| Formula | Symmetry | Theory | Remark | Result | experimental value |
|---|---|---|---|---|---|
| monoclinic Al₂VO₅ | C2/c, no. 15 | r2SCANh | - | calculated minimum direct band gap 2.50 eV; mass per unit volume 4.22 g cm⁻³; E_compound − E_competing phases 36 meV per atom | - |
| M'-type DyTaO₄ | - | HSE06 | 4f moments left out | total magnetic moment per atom 0.0 μ_B/atom | - |
| orthorhombic Ca₅In₂Sb₆ | Pbam, no. 55 | r2SCAN+rVV10 | - | lattice thermal conductivity κa at 300 K from r2SCAN BTE calculations 1.11 W/m·K; phonon thermal conductivity along b at 300 K from r²SCAN Boltzmann transport calculations 1.12 W/m·K; c-axis lattice thermal conductivity at 300 K from the Boltzmann transport equation with r2SCAN 2.03 W/m·K; κ-weighted median phonon MFP (r2SCAN, BTE, 300 K) 21.9 nm; direction-averaged phonon thermal conductivity of the isotopically pure crystal at 300 K from the Boltzmann transport equation with r2SCAN 1.43 W/m·K; relative weight of four-phonon processes in the scattering of heat-conducting phonons at 300 K (r2SCAN Boltzmann transport) 8.0 % | thermal conductivity = 1.1 W/(m K) (polycrystal, 320 K, less the electrons' part), thermal conductivity = 1.4 W/(m K) (300 K) |
| FeB-type ZrSi (0 0 1) surface | - | r2SCAN | - | electron work function 3.5 eV | - |
| ZrSnTe4 | Cmc21 | optB86b-vdW | - | average volume per atom 32 Å^3/atom | - |
| rock-salt YBi | Fm-3m | r2SCAN+rVV10 | - | K0 61 GPa | - |
| orthorhombic Ti₄GaC₂ | Cmcm, no. 63 | r2SCAN | - | shear modulus G 121 GPa; modulus of elasticity 296 GPa | - |
| rhombohedral NaInSe₂ (101̄4) surface | R3̄m, no. 166 | r2SCAN | - | ionization potential (IP) 5.4 eV | - |